DFT results

Compound, Symmetry, System, Theory, Cell volume per atom [Å3/atom], experiment
CaIr2Sr, Pmc2_1, -, r2SCAN, 26.3, -
AlO3Sc, Pm-3m, -, LDA, 9.0, "AlO3Sc (Pnma): volume 9.30 Å³/atom (293 K, diffraction)"
As2CCsK, C2/m, periodic 2/2 multilayer, PBEsol, 35.0, -
AuGaTa4, I422, -, PBEsol, 17.2, -
Au3CuIn, P3m1, -, PBEsol, 18.7, -
AgAlGaS3Br, Cm, 1 + 1 superlattice, PBEsol, 23.1, -
Cr3Si-type PtV3, -, -, HSE06, 13.5, volume 13.89 Å³/atom (diffraction)
Cr3Ge2Mo3, R-3, periodic 2/2 multilayer, r2SCAN, 13.5, -